Compound & Symmetry & System & Theory & Remark & Average volume per atom [Å^3/atom] & experimental value \\
\hline
Ge5SnN8 & R-3m & - & SevenNet-l3i5+D3(BJ) (machine-learned potential) & - & 10.7 & - \\
Ag2In & P63/mmc & P = 10 GPa & PBE & - & 17.8 & - \\
zinc-blende CdSe & F-43m & - & PBE+D3(BJ) & - & 28.6 & CdSe (P63mc): volume = 28.05 Å³/atom (diffraction) \\
disodium carbonate (Na2CO3) & C2/m & -2.4% biaxial strain parallel to (001) & MACE-MPA-0 (machine-learned potential) & - & 12.0 & unstrained Na2CO3 (C2/m): volume = 11.39 Å³/atom (110 K, diffraction) \\
CoCu & R-3m & - & EAM (force field) & - & 11.4 & - \\
W2Mo2Se7Te & Cm & - & GFN1-xTB (tight binding) & doubtful: it relaxed to a cell whose proportions differ from the given one's by over 8% & 19.3 & - \\
ZrWMo4N6 & P3m1 & -3% uniaxial strain along [1-100] & PBEsol & - & 10.0 & - \\
GaAl2As3 & P3m1 & - & PBEsol & - & 22.8 & - \\
vacancy-ordered double perovskite cesium chlorostannate & - & P = 0.5 GPa & SCAN & - & 30.1 & Cs2SnCl6 (Fm-3m) at ambient pressure: volume = 30.97 Å³/atom (diffraction) \\
AuAgZn2 & Fm-3m & - & r2SCAN & - & 15.5 & volume = 15.60 Å³/atom (diffraction) \\
Cd4Se3S & Pm-3m & - & RPBE & - & 23.9 & - \\
niobium diarsenide (NbAs2) & C2/m & - & PBE & - & 18.4 & volume = 18.01 Å³/atom (295 K, diffraction) \\
scandium trichloride (ScCl3) & R-3 & +1.5% biaxial strain parallel to (0001) & r2SCAN+rVV10 & - & 26.2 & unstrained ScCl3 (R-3): volume = 26.11 Å³/atom (293 K, diffraction) \\
yttrium monoaluminate (YAlO3) & R-3c & - & LDA & - & 9.8 & YAlO3 (P63/mmc): volume = 12.34 Å³/atom (diffraction) \\
HfCl4 & P2/c & - & PBE+D3(BJ) & - & 27.0 & volume = 27.35 Å³/atom (diffraction) \\
RbLaAsCl & R3m & -1% biaxial strain parallel to (0001) & PBEsol & - & 32.4 & - \\
PdLi3 & Pm-3m & - & r2SCAN+rVV10 & - & 14.4 & PdLi3 (Fm-3m): volume = 14.80 Å³/atom (diffraction) \\
wurtzite AlSb & P63mc & - & PET-OMAD-S (machine-learned potential) & - & 29.1 & AlSb (F-43m): volume = 28.86 Å³/atom (diffraction) \\
barium metatitanate (BaTiO3) & Amm2 & -1.5% biaxial strain parallel to (010) & MACE-MPA-0 (machine-learned potential) & - & 13.2 & unstrained BaTiO3 (Amm2): volume = 12.87 Å³/atom (diffraction) \\
NbTi3Si2Ge2 & Pmm2 & -0.8% biaxial strain parallel to (001) & r2SCAN & - & 15.6 & - \\
Sr2ZrTiO6 & I4/m & -0.75% [110] uniaxial strain & rigid-ion Morse (force field) & - & 13.1 & - \\
SnPtTe4 & P2/m & - & rev-vdW-DF2 & - & 27.9 & - \\
AuAgCu2 & P4/mmm & - & PBEsol & - & 14.1 & - \\
MnCuF4 & Cmmm & - & PBEsol & - & 11.8 & - \\
gallium bismide (GaBi) & P4/nmm & - & PET-OMat-S (machine-learned potential) & - & 27.6 & - \\
CdMgSTe & R3m & +3% biaxial strain in the (10-10) plane & PET-MAD-S 1.6 (machine-learned potential) & - & 29.7 & - \\
CrAsCl & P3m1 & - & rev-vdW-DF2 & not the ground state & 19.8 & - \\
HgZnS2 & P3m1 & P = 3 GPa & PBE & - & 22.4 & - \\
4H-zinc monosulfide & P63mc & +1% biaxial strain parallel to (0001) & PBE & - & 20.8 & unstrained ZnS (4-layer polytype, P63mc): volume = 19.81 Å³/atom (diffraction) \\
Ga4Al4As7Sb & Pm & -3% [001] uniaxial strain & GFN1-xTB (tight binding) & - & 23.1 & - \\
Mg2LuTaO6 & P4/mmm & - & PBEsol & - & 13.4 & - \\
InAuPdSb & F-43m & - & PET-OMat-S (machine-learned potential) & - & 20.9 & - \\